At the PET-OMAD-S+D3(BJ) (machine-learned potential) level, As2Sb2S3Se3 [R3m] shows a V/N of 21.6 A^3/atom.

At the r²SCAN level, Al3 B1 Sb4 [R3m] shows a V/N of 26.7 A^3/atom.

At the GGA-PBEsol level, Bi1 I6 In1 Rb2 [R3] (at 1 GPa) shows a V/N of 43.1 A^3/atom.

At the HSE level, Hg4 Mg1 Se1 Te5 Zn1 [Cm] shows a V/N of 32.8 A^3/atom.

According to GGA-PBEsol, Al4 In1 P5 [R3m] (at 1.5 GPa) has a V/N of 21.0 A^3/atom.

At the PET-MAD-S 1.6 (machine-learned potential) level, PtRh2Cu [Cmmm] shows a V/N of 13.7 A^3/atom.

According to GGA-PBEsol, Ca1 Ge1 Zn1 [Cmcm] has a V/N of 21.0 A^3/atom.

At the DFT-LDA level, Ca1 Hf1 N2 [R-3m] shows a V/N of 12.4 A^3/atom.

According to optB86b-vdW, Fr2 H6 Pd1 [Fm-3m] has a V/N of 20.4 A^3/atom.

At the rVV10 level, niobium disulfide [C2/m] shows a V/N of 19.9 A^3/atom.

At the PET-OMat-S (machine-learned potential) level, Nb1 Pt2 [I4/mmm] shows a V/N of 16.6 A^3/atom. In experiments on Nb1 Pt2 (Immm), the volume is 15.60 Å³/atom (diffraction).

At the HISS level, Fe1 Ge1 Ru1 Ti1 [F-43m] shows a V/N of 12.6 A^3/atom.

According to r2SCAN-L, Ni3Sn-type Ti3In has a V/N of 18.0 A^3/atom.

At the PET-OMAD-S (machine-learned potential) level, Cu1 Pt2 Y1 [I4/mmm] shows a V/N of 16.5 A^3/atom.

According to DFT-LDA, Ag2 Rb2 Se1 Te1 [P-6m2] has a V/N of 29.2 A^3/atom.

At the MS1 level, Ag2 Li1 Si1 [Fm-3m] shows a V/N of 14.8 A^3/atom.

According to DFT-LDA, Ag1 Pd1 [I4_1/amd] has a V/N of 15.1 A^3/atom.

At the GGA-PBEsol level, MgCd5Se6 [C222] shows a V/N of 27.8 A^3/atom.

According to HSE, Co1 Mn1 [Pm-3m] (remark: doubtful) has a V/N of 14.0 A^3/atom.

According to MACE-MPA-0 (machine-learned potential), O2 S3 Sb2 Sr2 [C2/m] (-1.2% biaxial strain in the (001) plane) has a V/N of 22.2 A^3/atom.

According to HSE, chalcopyrite CuGaS2 [I-42d] has a V/N of 19.0 A^3/atom. As measured, CuGaS2 (I-42d) has a volume of 18.75 Å³/atom (diffraction).

At the r²SCAN level, Br6 Fr2 In1 Tl1 [Fm-3m] shows a V/N of 39.7 A^3/atom.

At the r2SCAN+rVV10 level, tungsten pentafluoride [C2/c] shows a V/N of 13.2 A^3/atom.

At the GGA-PBEsol level, Ag1 Cu1 Sn4 [P4/mmm] shows a V/N of 23.3 A^3/atom.

According to r2SCAN-L, Cr7 V1 [I4/mmm] has a V/N of 11.5 A^3/atom.

At the MACE-MPA-0 (machine-learned potential) level, Ge2 Mo3 Si1 Ti3 [P-62m] shows a V/N of 15.6 A^3/atom.

According to r²SCAN, In2 Lu1 N4 Sc1 [Cmmm] has a V/N of 12.5 A^3/atom.

At the r²SCAN level, Cd1 F6 Pb1 [R-3] shows a V/N of 15.6 A^3/atom.

According to SevenNet-l3i5+D3(BJ) (machine-learned potential), Ca1 Cl1 I1 [C2/m] (+3% uniaxial strain along [001]) has a V/N of 34.3 A^3/atom.

At the MACE-MPA-0 (machine-learned potential) level, Be3 Mg3 S5 Te1 [P3m1] shows a V/N of 20.2 A^3/atom.

At the rVV10 level, As3 Sc1 Te6 [R3m] shows a V/N of 29.7 A^3/atom.

According to GGA-PBEsol, La2AlSi2 [Immm] has a V/N of 22.7 A^3/atom.